Computed values

HSE06 run on Ga₃B₂P₃Sb₂ (space group R3m), (112̄0) slab, 3.8-Å-thick slab (remark: doubtful: it includes the strain energy of another functional's geometry) finished: γ_surf = 0.35 J/m^2
PBEsol+DMFT run on iron dititanate (FeTi₂O₅) (space group Cmcm) finished: largest long-lived d-shell local moment in the paramagnetic state = 3.819 μ_B, largest instantaneous d-shell magnetic moment = 3.851 μ_B
SOGGA11 run on Ru₅NiPt₂ (space group C2/m) (remark: doubtful: it includes the strain energy of another functional's geometry) finished: mixing enthalpy with respect to C2/m Ru₅Pt₃ and C2/m Ru₅Ni₃ = 0.626 meV per atom
HSEsol run on MgPb₆S₇ (space group C2/m), (100) slab, 12.9-Å-thick slab finished: ionization potential (IP) = 4.91 eV
PBEsol run on bcc gold, (311) slab, 12.2-Å-thick slab finished: γ_surf = 0.99 J/m^2; vs measured: Au (Fm-3m): mean surface energy 1.4 J/m² (solid-vapor)
r2SCAN run on CoAu₅In₂ (space group Pm) (remark: doubtful) finished: cell volume per atom = 17.8 A^3/atom
HSE06 run on ZrAuAl (space group F4̄3m) finished: cell volume per atom = 20.6 A^3/atom
LDA run on rubidium calcium hydride (RbCaH₃) (space group Pm3̄m) finished: cell volume per atom = 17.1 A^3/atom; vs measured: volume 18.80 Å³/atom (diffraction)
r2SCAN+D3(BJ)-ATM run on SrAg₂Te₂ (space group C2/c), (010) slab, 8.8-Å-thick slab finished: γ_surf = 0.61 J/m^2
PET-MAD-S 1.6 (machine-learned potential) run on vanadium digermanide (VGe₂) (space group P6₂22) finished: E_form = -0.12 eV per atom
HSE06 run on PtAu₄Ag₄ (space group I4/mmm), (100) slab, 8.5-Å-thick slab finished: calculated electronic band gap = 0.00 eV
GW (G0W0@r2SCAN) run on Mg₂SnSiP₄ (space group I4̄), Pb replacing Sn (Pb_Sn), 1 out of 8 finished: calculated largest energy gap near the Fermi level = 2.142 eV, calculated E_gap (HOMO-LUMO) = 2.142 eV
HSE06 run on MgZr₃Co₂ (space group P4/mmm), (110) slab, 6.5-Å-thick slab finished: net magnetic moment μ = 0.23 μ_B/atom
r2SCAN run on Zr5TiC6 (space group C2/m), (100) surface, 20.8 Å film finished: mean distance to the closest neighbouring atom = 2.270 Å, film thickness (nucleus to nucleus) = 18.57 Å, shortest interatomic contact = 2.209 Å
PBEsol run on Hf8Al (space group I4/mmm), (100) surface, 9.4 Å film finished: γ_surf = 2.09 J/m^2
r2SCAN run on MnPdCoNi₅ (space group Amm2) finished: E_form = -0.04 eV per atom
r2SCAN run on Cu₂NiSiO₅ (space group C2/m), neutral Ni interstitial (Niᵢ), 36 atoms per supercell finished: greatest distance moved by any host atom = 2.656 Å
HSE06 run on PdNiTe (space group Pnma) finished: calculated electronic band gap = 0.00 eV
r2SCAN run on CsRb₄I₅ (space group R3̄m), (112̄0) slab, 10.4-Å-thick slab finished: electron affinity χ = 1.36 eV
SevenNet-0 (machine-learned potential) run on Y₈O₃N (space group C222) finished: Hill-averaged shear modulus G_H = 34.31 GPa, E_Hill = 92.42 GPa, Γ-point frequency of the computational cell's topmost phonon branch = 425.7 cm^-1, mixing enthalpy with respect to I41/amd Y₂O and I41/amd Y₂N = 7.680 meV per atom, Voigt-Reuss-Hill Poisson ratio ν_VRH = 0.347, longitudinal wave velocity of the polycrystalline aggregate = 5.263 km s⁻¹
r2SCAN run on Ca₃AsClBr₂ (space group P4/mmm), neutral As-on-Cl antisite (As_Cl), 28 atoms per supercell finished: mean radial displacement of the defect's first coordination shell (positive outward) = 0.059 Å, greatest distance moved by any host atom = 0.059 Å
LDA run on ScFeCo₂Sb₂ (space group Pmn2₁), (100) slab, 8.3-Å-thick slab finished: DOS within ~0.2 eV of E_F = 0.675 states/eV per atom, spin polarization around the Fermi energy = -3.91 %, largest local spin magnetic moment μ_spin = 2.389 μ_B
PBEsol run on mu-Ta₇Ni₆, (101̄1) slab, 8.3-Å-thick slab finished: E_vac − E_F = 4.40 eV
HSE06 run on La₂PtCu₃ (space group Fmmm), Ag replacing Pt (Ag_Pt), 1 out of 6 finished: DOS within ~0.4 eV of E_F = 0.525 states/eV per atom
BEEF-vdW run on Ca₃Ta₃WN₈ (space group R3̄m), Cl replacing N (Cl_N) (6-fold site), 1 out of 16 (remark: doubtful: it includes the strain energy of another functional's geometry) finished: substitution energy = 3.26 eV
HSE06 run on HfAuIn (space group Cmcm) finished: DOS within ~0.2 eV of E_F = 0.291 states/eV per atom
PBEsol run on SrAu8Ag3 (space group Cm), Zn substituting for Ag (next to 3 Ag, 12 Au and 1 Sr), 1 in 9 finished: DOS within ~0.4 eV of E_F = 0.255 states/eV per atom
r2SCAN run on RbSb (space group P2₁2₁2₁), (001) slab, 6.4-Å-thick slab finished: electron affinity χ = 1.20 eV
PBEsol run on YHf₅N₆ (space group C2/m), (010) slab, 9.6-Å-thick slab finished: E_vac − E_F = 3.32 eV
HSE06 run on Ga₃Al₄P₆Sb (space group R3m), neutral P monovacancy (V_P) (site 2 of 6), 42 atoms per supercell finished: calculated largest energy gap near the Fermi level = 0.216 eV, calculated E_gap (HOMO-LUMO) = 0.000 eV
PBEsol run on LaTaN₂O (space group P2₁/m), Ge replacing N (Ge_N) (4-fold site), 1 out of 12 finished: substitution energy = 4.40 eV
PET-OMat-S (machine-learned potential) run on In₄P₂AsSb (space group I4̄), Se replacing P (Se_P) (site 1 of 2), 1 out of 10 finished: substitution energy = -0.58 eV